First-principles data

As measured, unstrained Sn2SbS2I3 (orthorhombic, Cmcm) has a band gap of 1.5 eV. We ran rev-vdW-DF2 on Sn2SbS2I3 (Cmcm) (+3% biaxial strain in the (010) plane, other dimensions held) and found that its computed band gap is 0.58 eV.
When GaV2O4 (Fd-3m) is calculated with PBEsol, the computed band gap is 0.00 eV.
We ran PBEsol+D3(BJ) on Cs2Se (P63/mmc) (on the lattice of Cs2S) and found that its computed band gap is 2.14 eV.
When LiCs2AsBr6 (P4/mmm) is calculated with PBEsol, the computed band gap is 0.00 eV.
Experiment gives NiPS3 (C2/m) a band gap of 1.6 eV. When NiPS3 (C2/m) is calculated with r²SCAN+rVV10, the computed band gap is 1.48 eV.
Experiment gives In0.5Ga0.5N (alloy, wurtzite, P63mc) a band gap of 1.75 eV (film, 295 K, optical absorption). We ran PBE on InGaN2 (P3m1) and found that its computed band gap is 0.23 eV.
In experiments on RuHfP (P-62m), the band gap is 0 eV (a metal, no gap). When hexagonal RuHfP is calculated with rev-vdW-DF2, the computed band gap is 0.00 eV.
We ran HSE06@PBE on TlCs2SbBr6 (Fm-3m) and found that its computed band gap is 1.69 eV.